With the study of a defect in HSE06 (on r2SCAN+rVV10's structures), we obtain for interstitial H in KZnSb (P-6m2) a defect's donor level by HSE06, below the conduction-band bottom of 0.99 eV, a defect's acceptor level by HSE06, above the valence-band top of 0.26 eV and a defect's deepest level by HSE06, from the nearer band edge of 0.26 eV.
With PBEsol, we obtain for CaLu₂O₄ (Fd3̄m, No. 227) a formation energy of -3.42 eV per atom.
Calculations on LiAg₂TaS₄ (I4̄2m, No. 121) with r2SCAN+rVV10 yield a magnetic moment of 0.00 μB per atom.
With r2SCAN+rVV10, we obtain for MgGa2GeO6 (R3) a hole mass in the heaviest direction of 2.83 mₑ, a holes' distance to the next band at their edge of 0.24 eV, an electrons' least distance to the next band, among the states near their edge of 3.73 eV and a holes' least distance to the next band, among the states near their edge of 0.06 eV.
With the learned potential PET-MAD, at its own relaxed structure and not DFT's, we obtain for CaLa₂O₄ (Pbam, No. 55) a volume in a learned potential, at its own relaxed structure of 15.87 Å³ per atom, a formation energy in a learned potential, at its own relaxed structures of -3.484 eV per atom and an energy above rivals in a learned potential, at its own relaxed structures of 70 meV per atom.
Calculations on BaMnCuP₂ (I4̄m2, No. 119) with r2SCAN+rVV10, for its lowest face yield a surface energy of 0.84 J/m² and a work function of 3.56 eV.
With HSE06, we obtain for Ca3PI3 (Pm-3m) a calculated least direct gap of 2.10 eV.
Calculations on K₂PtS₂ (Immm, No. 71) with r2SCAN+rVV10 yield a volume of 23.6 Å³ per atom. In the lab, it shows a volume of 23.82 Å³/atom (diffraction).
With r2SCAN+U+rVV10, we obtain for Fe3Si4O10Cl2 (P-1) a calculated least direct gap of 3.07 eV.
With DD-RSH-CAM with spin-orbit coupling, we obtain for NaSnBr₃ (sodium tin tribromide) (R3̄, No. 148) a calculated excess of the least direct gap over the band gap by DD-RSH-CAM of 0.12 eV.
With r2SCAN+rVV10, we obtain for SnGeSeS (P2₁/m, No. 11) a volume of 24.2 Å³ per atom.
Calculations on NaLuO2 (I41/amd) with r2SCAN, of the electrons alone, at long wavelengths yield a refractive index of 1.888 and a birefringence of 0.014.
With r2SCAN+rVV10, we obtain for the (100) surface plane of NbRh (Pmma, No. 51) a surface energy of 2.61 J/m².
With r2SCAN, we obtain for the (001) surface of KIr2BeB (I4mm) (another cut) a surface energy of 0.68 J/m².
Calculations on InP containing 10^18 Mg atoms/cm³, grown at 600 °C and anion richness 1 (0 = anion-poor, 1 = anion-rich) with r2SCAN yield a log10 of the holes per cm³ of 17.92, a log10 of the compensating charge per cm³ of 13.66, a log10 of the solubility per cm³ of 16.36 and a supersaturation of 0.406 eV.
Calculations on CuI containing 10^15 Li atoms/cm³, grown at 280 °C and anion richness 1 (0 = anion-poor, 1 = anion-rich) with HSE (33% exact exchange) defect energies with mass action yield a log10 of the holes per cm³ of 20.71, a log10 of the solubility per cm³ of 20.58 and a supersaturation of -0.613 eV.